DFT results

Sc2In2BN5 in R3m; HSE; calculated minimum vertical band gap: 2.470 eV
Ti4Ru6Bi2SbAs in Cm, under biaxial strain of -3% in the (001) plane; TM; calculated minimum vertical band gap: 0.302 eV
GeSiO4 in Fdd2; MS0; calculated minimum vertical band gap: 5.053 eV
paraelectric BaAl2O4, under biaxial strain of -2.4% in the (0001) plane; DFT-LDA; calculated minimum vertical band gap: 4.175 eV [experiment: BaAl2O4 (P63): optical gap = 6.5 eV (roughly, at 10 K, by ultraviolet excitation spectroscopy, on a powder)]
C26H18N4Ni in Cmc21, at 4 GPa; HSE; calculated minimum vertical band gap: 1.994 eV
Sn3Mg2Se2Te3 in Immm, +1.5% equibiaxial strain in (001), other strain components zero; r²SCAN; calculated minimum vertical band gap: 0.675 eV
Sr3Pb5O8 in I4mm; HSE; calculated minimum vertical band gap: 3.056 eV; median energy of optical transitions: 6.037 eV
Ba2YLuAu2Te6 in C2/m; HSE; calculated minimum vertical band gap: 1.426 eV
K2SrBe2F8 in R-3m; r2SCAN0; calculated minimum vertical band gap: 10.86 eV
CH8N4O4S in P-1, at 0.5 gigapascals; HSE06+D3(BJ); calculated minimum vertical band gap: 7.085 eV
Ba4CaTe5 in R-3m; HSE; calculated minimum vertical band gap: 2.792 eV
In3AlAs2Sb2 in P3m1; MGGAC; calculated minimum vertical band gap: 0.615 eV
CdAlInS2Te2 in C2, keeping the CdAlGaS2Te2 lattice; AM05; calculated minimum vertical band gap: 1.235 eV
BaPbF6 in R-3; HSE; calculated minimum vertical band gap: 5.361 eV
MgC2 in P4_2/mnm; GGA-PBEsol; calculated minimum vertical band gap: 2.733 eV
C3FBrTe3 in P2_1/c, at 4 gigapascals; r2SCAN+D3(BJ); calculated minimum vertical band gap: 1.046 eV
IrSbTe in P2_13, under biaxial strain of +2% in the (111) plane; HSE; calculated minimum vertical band gap: 1.572 eV; harmonic average of the effective mass of holes over crystal directions: 0.258 mₑ; average of the two in-plane principal stresses (tension taken as positive): 5.024 GPa
BaCaSbH in P6_3mc; evGW0@PBEsol; calculated minimum vertical band gap: 2.639 eV
pyrite PtN2, uniaxially strained by +0.5% along [001]; r²SCAN; calculated minimum vertical band gap: 1.877 eV
ScSiSe3 in R-3; r2SCAN+D3(BJ); calculated minimum vertical band gap: 1.593 eV
Mg6GeO8 in Fm-3m, under biaxial strain of -0.8% in the (001) plane; DD-r2SCANH; calculated minimum vertical band gap: 8.105 eV
corundum-type Ga2O3, under +2.25% shear between [11-20] and [1-100]; r²SCAN; calculated minimum vertical band gap: 3.675 eV [experiment: unstrained Ga2O3 (α (corundum), R-3c): smallest direct gap = 5.3 eV]
Cu2GeS3 in Imm2, under biaxial strain of +3% in the (100) plane; HSE (remark: doubtful); calculated minimum vertical band gap: 0.778 eV [experiment: unstrained Cu2GeS3 (Cc): band gap = 1.65 eV (powder, 295 K, quantum-efficiency edge)]
YSc6InN8 in C2/m, under biaxial strain of +1% in the (001) plane; r2SCAN+rVV10; calculated minimum vertical band gap: 0.804 eV
AlBN2 in Pmm2, at 8 GPa; revTPSS; calculated minimum vertical band gap: 2.989 eV
C4H2N10O7 in Pc; HSE06+D3(BJ); calculated minimum vertical band gap: 3.225 eV
β-Zn2V2O7, under +3.6% shear between [010] and [100]; optB88-vdW; calculated minimum vertical band gap: 2.605 eV
C12H6N2O2S2 in P2_1/c, at 6 gigapascals; HSE06+D3(BJ); calculated minimum vertical band gap: 1.398 eV; harmonic average of the effective mass of holes over crystal directions: 1.481 mₑ
AlGaPbBr6 in R3, uniaxially strained by +1% along [11-20]; r2SCAN+D3(BJ); calculated minimum vertical band gap: 3.182 eV
Rb2GeClBr3 in Immm, on the lattice of Cs2GeClBr3; HSE; calculated minimum vertical band gap: 1.919 eV; median energy of optical transitions: 6.005 eV
Sr2TeI2 in R-3m; HSE06+D3; calculated minimum vertical band gap: 4.169 eV; modulus of rigidity (Hill average): 7.07 GPa; Young's modulus (Voigt–Reuss–Hill average): 17.91 GPa; elastic constant C11: 34.42 GPa; elastic constant C12: 8.93 GPa; elastic constant C13: 6.31 GPa
cubic BaZrO3 in Pm-3m; HISS; calculated minimum vertical band gap: 5.818 eV [experiment: smallest direct gap = 5.3 eV (cubic perovskite, Γ-Γ)]